Simulation summary

DD-r2SCANH predicts that tetragonal GeS₂ (germanium disulfide) in I4̄2d, No. 122 (at 4 GPa) has a calculated smallest direct gap of 3.786 eV.
r²SCAN gives Y2ZnAl in Amm2 a density of states within about 0.2 eV of the Fermi level of 0.900 states/eV per atom, a mean Fermi velocity of 2.848 10⁵ m/s, a Drude plasma energy (mean over directions) of 3.092 eV, a resistivity times mean free path, ρλ (mean over directions) of 19.26 10⁻¹⁶ Ω m² and an energy relative to the Fm-3m structure of 24.85 meV/atom.
LDA predicts that Cs5AuO2S in P4/mmm has a volume of 33.5 Å³/atom.
BEEF-vdW predicts that hexagonal intermetallic SrHgSn in P6₃mc, No. 186 has a density of states within about 0.2 eV of the Fermi level of 0.200 states/eV per atom.
PET-OMat-S+D3(BJ) (machine-learned potential) gives Ca2Y2AgAuTe6 in Amm2 (+2% biaxial strain in the (001) plane) a volume of 28.7 Å³/atom.
HSE06+D3(BJ) predicts that trigonal Sn₃SeS₅ in P3m1, No. 156 (+1.5% (0001) biaxial strain, out-of-plane dimension fixed) (remark: without LO-TO splitting) has a highest zone-center phonon frequency of 360 cm-1.
SCAN gives LiTaSe2 in P-6m2 a formation energy of -0.99 eV/atom.
When unstrained BaF2 (fluorite, Fm-3m) is measured, the thermal conductivity is 0.12 W/(cm K) (single crystal, 273 K). PET-OMat-S (machine-learned potential) predicts that frankdicksonite (barium fluoride) (+1.6% biaxial strain parallel to (110)) has a lowest optical phonon at the zone centre (negative if imaginary) of 155.7 cm⁻¹, a mean lattice thermal conductivity at 300 K of 3.680 W/(m K) and a mean lattice thermal conductivity at 300 K with a single isotope of each element of 3.685 W/(m K).
PBEsol predicts that rhombohedral ordered Sr₀.₅Ca₀.₅O in R3̄m, No. 166 has a static dielectric constant of 17.6.
PBEsol gives InAlBP3 in P3m1 (remark: doubtful: the gap is so narrow that the bands may be crossed or inverted) a calculated smallest direct gap of 0.177 eV.
As measured, In2S3 (I41/amd) has a band gap of 2.12 eV (powder, optical characterisation). r²SCAN predicts that In2S3 in Fddd has a calculated band gap of 1.35 eV.
r²SCAN predicts that CoPt2Ni in P4/mmm has a lowest optical phonon at the zone centre (negative if imaginary) of 104.5 cm⁻¹.
PET-OMat-S (machine-learned potential) predicts that tetragonal RbAgSe (rubidium silver selenide) in P4/nmm, No. 129 has a bulk modulus of 23 GPa.
PBEsol gives tetragonal Na₂AlGaSe₄ (sodium aluminum gallium selenide) in I4̄2m, No. 121 a volume of 22.4 Å³/atom.
PBEsol gives cubic ordered Ga₀.₂₅Al₀.₇₅N in P4̄3m, No. 215 (at 10 GPa) a volume of 10.2 Å³/atom.
LAK predicts that Ta5TiN6 in Imm2 has a formation energy of -1.34 eV/atom.